Formula; Space group; System; observed; Theory; Remark; Result
Cu2SnSe2Te; Imm2; -; -; MACE-MPA-0 (machine-learned potential); -; "shear modulus (Hill average) 18.21 GPa; Young's modulus (Hill average) 48.62 GPa; Poisson's ratio (Hill average) 0.335; longitudinal speed of sound in a polycrystal 3.586 km/s; transverse speed of sound in a polycrystal 1.787 km/s; elastic Debye temperature 202.1 K"
Al2Cu; I4/mmm, No. 139; -; "Al2Cu (I4/mcm): shear modulus 41.4 GPa (4.2 K, ultrasonic pulse-echo), Poisson's ratio 0.34; Al2Cu (theta phase, I4/mcm): Young's modulus 109.9 GPa (4.2 K, pulse-echo-overlap ultrasound)"; EAM (force field); -; "shear modulus (Hill average) 71.96 GPa; Young's modulus (Hill average) 190.3 GPa; energy relative to the I4/mcm structure -19.60 meV/atom; Poisson's ratio (Hill average) 0.322; longitudinal speed of sound in a polycrystal 7.523 km/s; transverse speed of sound in a polycrystal 3.855 km/s"
MnWC2; P6_3/mmc, No. 194; -; -; SevenNet-0 (machine-learned potential); -; "shear modulus (Hill average) 101.0 GPa; Young's modulus (Hill average) 272.9 GPa; elastic constant C11 408.0 GPa; elastic constant C12 246.8 GPa; elastic constant C13 231.0 GPa; elastic constant C33 546.1 GPa"
CsHgScCl6; P312, No. 149; -; -; PBEsol; -; "shear modulus (Hill average) 4.48 GPa; Young's modulus (Hill average) 12.27 GPa; elastic constant C11 28.38 GPa; elastic constant C12 17.27 GPa; elastic constant C13 11.61 GPa"
NiZn2Ga; P6_3/mmc, No. 194; -; -; PET-OMat-S (machine-learned potential); -; "shear modulus (Hill average) 50.78 GPa; Young's modulus (Hill average) 131.1 GPa; elastic constant C11 192.2 GPa; elastic constant C12 89.87 GPa; elastic constant C13 48.91 GPa; elastic constant C33 183.6 GPa"
L12 ScIr3; Pm-3m, No. 221; -; -; PET-OMat-S (machine-learned potential); -; "shear modulus (Hill average) 106.0 GPa; Young's modulus (Hill average) 273.9 GPa; elastic constant C11 309.6 GPa; elastic constant C12 173.6 GPa; elastic constant C44 142.8 GPa; Poisson's ratio (Hill average) 0.291"
TaW7; Immm, No. 71; -; -; GFN1-xTB (tight binding); -; "shear modulus (Hill average) 154.2 GPa; Young's modulus (Hill average) 397.9 GPa; Poisson's ratio (Hill average) 0.290; longitudinal speed of sound in a polycrystal 5.343 km/s; transverse speed of sound in a polycrystal 2.904 km/s; elastic Debye temperature 377.6 K"
Pb2HgSn3S6; C2/m, No. 12; -; -; PET-MAD-S 1.6 (machine-learned potential); -; "shear modulus (Hill average) 15.74 GPa; Young's modulus (Hill average) 40.37 GPa; Poisson's ratio (Hill average) 0.282; longitudinal speed of sound in a polycrystal 2.893 km/s; transverse speed of sound in a polycrystal 1.594 km/s; elastic Debye temperature 178.6 K"
HgCd3Se2Te2; P3m1; -; -; PET-MAD-S 1.6+D3(BJ) (machine-learned potential); -; "shear modulus (Hill average) 13.70 GPa; Young's modulus (Hill average) 37.26 GPa; elastic constant C11 63.54 GPa; elastic constant C12 36.81 GPa; elastic constant C13 31.10 GPa; elastic constant C33 73.94 GPa"
Ta4FeCu3; P4/mmm; on the lattice of Zr4FeCu3; -; SevenNet-0 (machine-learned potential); doubtful: it relaxed to a cell whose proportions differ from the given one's by over 8%; "shear modulus (Hill average) 25.68 GPa; Young's modulus (Hill average) 71.92 GPa; elastic constant C11 147.1 GPa; elastic constant C12 134.8 GPa; elastic constant C13 110.2 GPa; elastic constant C33 117.2 GPa"
BaRhCoSnSi; Imm2, No. 44; -; -; SevenNet-0 (machine-learned potential); -; "shear modulus (Hill average) 17.44 GPa; Young's modulus (Hill average) 47.54 GPa; Poisson's ratio (Hill average) 0.363; longitudinal speed of sound in a polycrystal 3.473 km/s; transverse speed of sound in a polycrystal 1.612 km/s; elastic Debye temperature 192.7 K"
Pb6S5Se; C2/m, No. 12; -; -; SevenNet-l3i5 (machine-learned potential); -; "shear modulus (Hill average) 24.02 GPa; Young's modulus (Hill average) 62.32 GPa; Poisson's ratio (Hill average) 0.297; longitudinal speed of sound in a polycrystal 3.346 km/s; transverse speed of sound in a polycrystal 1.798 km/s; elastic Debye temperature 197.7 K"
Hf2TiNb3C2; P3m1, No. 156; -; -; PET-OMat-S (machine-learned potential); -; "shear modulus (Hill average) 15.90 GPa; Young's modulus (Hill average) 46.03 GPa; elastic constant C11 187.3 GPa; elastic constant C12 175.2 GPa; elastic constant C13 84.34 GPa; elastic constant C33 249.2 GPa"
Pb2CdS3; Immm; -; -; PET-OMat-S (machine-learned potential); -; "shear modulus (Hill average) 21.35 GPa; Young's modulus (Hill average) 56.55 GPa; Poisson's ratio (Hill average) 0.324; longitudinal speed of sound in a polycrystal 3.452 km/s; transverse speed of sound in a polycrystal 1.760 km/s; elastic Debye temperature 200.8 K"
MgCdZnPbS4; I-4, No. 82; -; -; PET-OMAD-S (machine-learned potential); -; "shear modulus (Hill average) 8.31 GPa; Young's modulus (Hill average) 23.74 GPa; elastic constant C11 75.51 GPa; elastic constant C12 53.69 GPa; elastic constant C13 50.03 GPa; elastic constant C33 54.31 GPa"
CaLu2TiP4; P2/m, No. 10; -; -; MACE-MPA-0 (machine-learned potential); -; "shear modulus (Hill average) 54.74 GPa; Young's modulus (Hill average) 135.7 GPa; Poisson's ratio (Hill average) 0.239; longitudinal speed of sound in a polycrystal 5.254 km/s; transverse speed of sound in a polycrystal 3.075 km/s; elastic Debye temperature 373.1 K"